First-principles data

Task: estimate the PBEsol result for TaIrCoNi (space group No. 47).
Answer: average volume per atom 12.8 Å3/atom

Q: What does PBEsol give for ordered GaP₀.₃₇₅As₀.₆₂₅ (space group No. 3)?
A: The average volume per atom is 21.6 Å3/atom.

Task: estimate the PBE result for MgMn₅S₃Se₃ (space group No. 156).
Answer: average volume per atom 24.3 Å3/atom

Q: What does PET-MAD-S 1.6 (machine-learned potential) give for alpha-quartz SiO2 (space group P3221) (-1.5% biaxial strain in the (11-20) plane)?
A: The average volume per atom is 12.3 Å3/atom.
Experimentally, unstrained SiO2 (P3221) has a volume of 12.58 Å³/atom (298 K, diffraction).

Task: estimate the r2SCAN result for D024 HfPt₃ (space group No. 194).
Answer: average volume per atom 16.1 Å3/atom
Experimentally, HfPt3 (P63/mmc) has a volume of 15.83 Å³/atom (diffraction).

Task: estimate the PET-MAD-S 1.6 (machine-learned potential) result for ordered In₀.₂₅Ga₀.₅Al₀.₂₅P (space group No. 8) (+1% equibiaxial strain in (010)).
Answer: average volume per atom 21.9 Å3/atom

Task: estimate the PBEsol result for MoZr₂N₃ (space group No. 164).
Answer: average volume per atom 11.1 Å3/atom

Task: estimate the SevenNet-0+D3(BJ) (machine-learned potential) result for stannite Cu₂HgGeS₄ (+0.75% equibiaxial strain in (001)).
Answer: average volume per atom 19.7 Å3/atom
When unstrained Cu2HgGeS4 (I-42m) is measured, the volume is 19.84 Å³/atom (diffraction).

Task: estimate the revPBE result for InAl₂P₃ (space group No. 156).
Answer: average volume per atom 23.0 Å3/atom

Task: estimate the PBEsol result for ordered Hf₀.₂₅Zr₀.₇₅N (space group No. 187).
Answer: average volume per atom 11.7 Å3/atom

Task: estimate the PBE+U result for ordered Cd₀.₅Mg₀.₅F₂ (space group No. 65).
Answer: average volume per atom 13.6 Å3/atom

Q: What does r2SCAN give for Ge₄ScBi₃Te₁₀ (space group No. 6) (+0.75% equibiaxial strain in (001))?
A: The average volume per atom is 33.0 Å3/atom.

Task: estimate the BLYP result for greenockite (cadmium sulfide).
Answer: average volume per atom 27.5 Å3/atom
In the lab, it shows a volume of 25.12 Å³/atom (diffraction).

Q: What does PBEsol give for HfZrO4 (space group Pc) (-0.8% biaxial strain in the (001) plane)?
A: The average volume per atom is 11.0 Å3/atom.

Task: estimate the PBE result for M'-yttrium tantalate (P = 5 GPa).
Answer: average volume per atom 12.2 Å3/atom
When YTaO4 (P2/c) at ambient pressure is measured, the volume is 12.22 Å³/atom (diffraction).

Q: What does r2SCAN give for vacancy-ordered double perovskite cesium zirconium chloride?
A: The average volume per atom is 32.0 Å3/atom.
Measurements on Cs2ZrCl6 (Fm-3m) find a volume of 31.31 Å³/atom (diffraction).

Q: What does PBEsol give for YZrPt4 (space group F-43m) (at 5 GPa)?
A: The average volume per atom is 17.3 Å3/atom.

Task: estimate the PET-OMat-S (machine-learned potential) result for TaNi3 (space group Fm-3m).
Answer: average volume per atom 12.5 Å3/atom
As measured, TaNi3 (Pmmn) has a volume of 12.34 Å³/atom (diffraction).

Q: What does PBE give for AgNiAsBr (space group R3m) (at 3 GPa)?
A: The average volume per atom is 19.3 Å3/atom.

Q: What does PBE give for KYPt₂Bi₂ (space group No. 25)?
A: The average volume per atom is 26.2 Å3/atom.

Task: estimate the GFN1-xTB (tight binding) result for Si₅C₃Ge₂ (space group No. 160) (remark: doubtful: it relaxed to a cell whose proportions differ from the given one's by over 8%).
Answer: average volume per atom 15.3 Å3/atom

Task: estimate the PBE+D3(BJ) result for TiSnTe₄ (space group No. 10) (uniaxial [010] strain of +1%).
Answer: average volume per atom 28.8 Å3/atom

Q: What does PBEsol give for MgHg2S3 (space group P3m1)?
A: The average volume per atom is 24.5 Å3/atom.

Q: What does PET-OMAD-S (machine-learned potential) give for CoNiSi₄ (space group No. 123) (uniaxial [100] strain of -0.8%)?
A: The average volume per atom is 12.6 Å3/atom.